Within rev-vdW-DF2, InBi (space group P4/nmm) (+0.8% biaxial strain in the (001) plane) (remark: doubtful) is found to have an electronic DOS in a window of about ±0.2 eV centered on the Fermi energy of 0.295 states/eV per atom.

Within r2SCAN, MnPd5 (space group P-62m) (remark: not the ground state) is found to have an electronic DOS in a window of about ±0.2 eV centered on the Fermi energy of 0.927 states/eV per atom, a spin polarization ratio near the Fermi energy of -28.91 % and a largest local spin magnetic moment μ_spin of 4.313 μB.

Within r2SCAN, NbWO5 (space group Amm2) (on the lattice of RuWO5) is found to have an electronic DOS in a window of about ±0.2 eV centered on the Fermi energy of 0.350 states/eV per atom.

Within WC, Cu2Zn3 (space group R-3m) is found to have an electronic DOS in a window of about ±0.2 eV centered on the Fermi energy of 0.207 states/eV per atom.

Experimentally, unstrained ErH2 (Fm-3m) has an ordered moment of 2.75 μB (powder, for Er, 166Er Mössbauer hyperfine field). Within PBEsol, beta-ErH2 (space group Fm-3m, No. 225) (+2% equibiaxial strain in (110), other strain components zero) is found to have an electronic DOS in a window of about ±0.2 eV centered on the Fermi energy of 2.400 states/eV per atom, an average electron speed at the Fermi level of 0.505 10⁵ m/s, a spin polarization ratio near the Fermi energy of -90.28 %, a largest local spin magnetic moment μ_spin of 2.481 μB, an E(ε) − E(0) of 4.425 meV per atom and an average in-plane stress (σ_xx + σ_yy)/2 (tensile > 0) of 3.139 GPa.

Ti3Zn2Al (space group P4/mmm) was studied in HSE06, where its electronic DOS in a window of about ±0.2 eV centered on the Fermi energy equals 0.694 states/eV per atom, its second-order elastic constant C11 equals 129.2 GPa, its second-order elastic constant C12 equals 130.6 GPa, its second-order elastic constant C13 equals 95.29 GPa, its second-order elastic constant C33 equals 150.4 GPa and its second-order elastic constant C44 equals 100.5 GPa.

Ti2MoAl (space group P4/mmm, No. 123) was studied in MS1, where its electronic DOS in a window of about ±0.2 eV centered on the Fermi energy equals 0.639 states/eV per atom and its average electron speed at the Fermi level equals 3.712 10⁵ m/s.

Within SCAN, PtCu (space group Pm-3m, No. 221) is found to have an electronic DOS in a window of about ±0.2 eV centered on the Fermi energy of 1.197 states/eV per atom and an average electron speed at the Fermi level of 3.182 10⁵ m/s.

GaAl3N3As (space group Pm) (+1.6% uniaxial strain along [100], other dimensions held) was studied in r2SCAN, where its electronic DOS in a window of about ±0.2 eV centered on the Fermi energy equals 0.050 states/eV per atom, its E(ε) − E(0) equals 2.991 meV per atom and its uniaxial normal stress (compression negative) equals 4.527 GPa.

TiMo2TaSi4 (space group Pmm2, No. 25) (ε = +3% along [010], all other strain components zero) was studied in LDA, where its electronic DOS in a window of about ±0.2 eV centered on the Fermi energy equals 0.471 states/eV per atom.

Within AM05, AuPd (space group Pmmn, No. 59) is found to have an electronic DOS in a window of about ±0.2 eV centered on the Fermi energy of 0.947 states/eV per atom.

In experiments on Mn3Ga (D0_22, I4/mmm), the ordered moment is 3.29 μB (for Mn, 2b site, total magnitude, tilted 21 deg from c-axis, neutron diffraction). Within HSE06, cubic Heusler Mn3Ga is found to have an electronic DOS in a window of about ±0.2 eV centered on the Fermi energy of 0.317 states/eV per atom, a spin polarization ratio near the Fermi energy of -7.65 % and a largest local spin magnetic moment μ_spin of 4.427 μB.

Within PBEsol, Pb4SiGe3 (space group P3m1) is found to have an electronic DOS in a window of about ±0.2 eV centered on the Fermi energy of 0.193 states/eV per atom.

AgCu2Al4 (space group Cmmm, No. 65) was studied in r2SCAN, where its electronic DOS in a window of about ±0.2 eV centered on the Fermi energy equals 0.263 states/eV per atom.

Within PBEsol, NiRh5 (space group P-6m2, No. 187) is found to have an electronic DOS in a window of about ±0.2 eV centered on the Fermi energy of 1.719 states/eV per atom, a spin polarization ratio near the Fermi energy of -2.05 %, a Voigt–Reuss–Hill shear modulus of 110.3 GPa, a polycrystalline Young's modulus (Hill) of 292.0 GPa, a second-order elastic constant C11 of 459.8 GPa and a second-order elastic constant C12 of 179.9 GPa.

AgNi2AlO4 (space group I-42m, No. 121) (constrained to the AgZn2AlO4 lattice) was studied in rVV10, where its electronic DOS in a window of about ±0.2 eV centered on the Fermi energy equals 0.340 states/eV per atom, its spin polarization ratio near the Fermi energy equals -99.13 % and its largest local spin magnetic moment μ_spin equals 1.518 μB.